Simulation summary

SrTlO3 (Pm-3m) by MACE-MPA-0 (machine-learned potential) -> E_f -1.36 eV atom⁻¹
Ni (Fm-3m) by vdW-DF-cx -> volume per atom 10.5 A^3/atom; vs experimental value: volume = 10.94 Å³/atom (293 K, diffraction)
triclinic GaTaO₄ (#1) by r²SCAN -> unit-cell parameter a 6.784 angstrom, b-axis lattice constant 6.815 angstrom, c lattice constant 7.203 angstrom, D_calc 8.076 g/cm³, mean NN distance 1.916 angstrom
orthorhombic GdCoPbSi₂ (#40) by PBEsol -> DOS within ~0.4 eV of EF 0.545 states/eV per atom, spin polarization around the Fermi energy -31.20 %, maximum atom-resolved spin moment 6.936 μB, ΔE vs. I4mm order -30.58 meV atom⁻¹
orthorhombic Eu₃Fe₄Ge₄ (#71) by PBE+U -> unit-cell parameter a 4.499 angstrom, b-axis lattice constant 6.683 angstrom, c lattice constant 14.16 angstrom
tetragonal PdTa₂O₆ (#136) by PBEsol (remark: doubtful: a missing or small moment may come from starting with too little spin, or none) -> DOS within ~0.4 eV of EF 0.475 states/eV per atom
tetragonal IrCu₂Ni (#139) by PBEsol -> unit-cell parameter a 3.606 angstrom, c lattice constant 7.326 angstrom, D_calc 13.18 g/cm³, mean NN distance 2.550 angstrom, shortest center-to-vertex distance in the Cu coordination polyhedron 2.550 angstrom, distance from Cu to its farthest first-shell neighbor 2.570 angstrom
tetragonal MnRh₅Cu₂ (#139) by HSE06 -> magnetic moment per atom 0.40 Bohr magnetons per atom